Crystal & Symmetry & Case & Functional & Remark & Magnetic moment [μB/atom] & measured \\
\hline
WCrSi₂C₄ & P3m1 & in the WMoSi₂C₄ lattice & OFR2 & - & 0.28 & - \\
MoMn2Al & Fm-3m & -4.5% biaxial strain in the (001) plane, other dimensions held & r2SCAN meta-GGA & doubtful & 1.27 & - \\
AgCuF6 & R-3 & +2.4% biaxial strain in the (11-20) plane, other dimensions held & r2SCAN meta-GGA & - & 0.00 & - \\
MnRh₂Ga & Fm-3m & +0.75% [001] uniaxial strain & BEEF-vdW & - & 1.05 & - \\
SnFe₃Ge₂ & P6/mmm & - & DFT (PBEsol) & - & 0.56 & - \\
ilmenite-type NiTiO₃ & - & - & mBJ & not the ground state & 0.40 & saturation moment per atom = 0.446 μB (in a saturating field, 1.5 K, pulsed-field magnetisation) \\
Ti₂PtAu & P4/mmm & in the Ti₂PtPd lattice & MS-PBEl & - & 0.40 & - \\
ZrV₂S₅Se & Cm & - & optB86b-vdW & - & 0.22 & - \\